First-principles data

- wurtzite magnesium telluride(11-20) slab, 13.7 Å slab: PBE0@PBE calculated band-gap energy 4.1 eV [experiment: bulk MgTe (β, wurtzite, P63mc): band gap = 3.49 eV (direct)]
- NiH in Fm-3m, (001) surface, 7.4 Å film: WC calculated band-gap energy 0.0 eV
- Co2 Fe1 Mn1(110) slab in P4mm, 6.9 Å slab: PBEsol (remark: doubtful) calculated band-gap energy 0.0 eV
- GeSiO4 in P21: HSE06@PBE calculated band-gap energy 5.9 eV
- magnesium oxide, (001)-oriented slab, approximately 10 Å thick: HSE06 calculated band-gap energy 5.0 eV
- C3 Ge1 Si3 Sn1(010) slab in Cm, 6.9 Å slab: PBE (remark: doubtful: so small a gap may close between the k-points) calculated band-gap energy 0.0 eV
- ordered Mg₀.₇₅Zn₀.₂₅Se in R-3m: PBE+D3(BJ) calculated band-gap energy 1.1 eV
- Br4 Cd3 F2 in I4/mmm: HSE06 calculated band-gap energy 3.2 eV
- vanadium(III) oxychloride in Pmmn, isolated sheet, 2 layers thick: PBE+D3(BJ) calculated band-gap energy 0.0 eV [experiment: bulk VOCl (Pmmn): band gap = 2.0 eV (bulk)]
- LaCuSb2 in P4/nmm, (100) surface, 8.7 Å film: PBEsol calculated band-gap energy 0.0 eV [experiment: bulk LaCuSb2 (P4/nmm): band gap = 0 eV (a metal, no gap)]
- As1 In3 P1 Sb1(100) slab in Imm2, 6.5 Å slab: r2SCAN calculated band-gap energy 0.4 eV
- high-temperature clinoenstatite (magnesium metasilicate): PBE calculated band-gap energy 4.7 eV [experiment: MgSiO3 (enstatite, Pbca): band gap = 8.8 eV (300 K, normal-incidence specular reflectance)]
- NbSi2, (0001) film, about 9 Å thick, with Ti for the outermost Nb: PBEsol calculated band-gap energy 0.0 eV
- ZrTiSi4 in Pmmn, (010) surface, 7.2 Å film: LDA calculated band-gap energy 0.0 eV
- S2 Se4 Ta3, isolated sheet: PBEsol calculated band-gap energy 0.0 eV
- Co9 Nb1 Ta2(0001) slab in P-3m1, 12.6 Å slab: PBE calculated band-gap energy 0.0 eV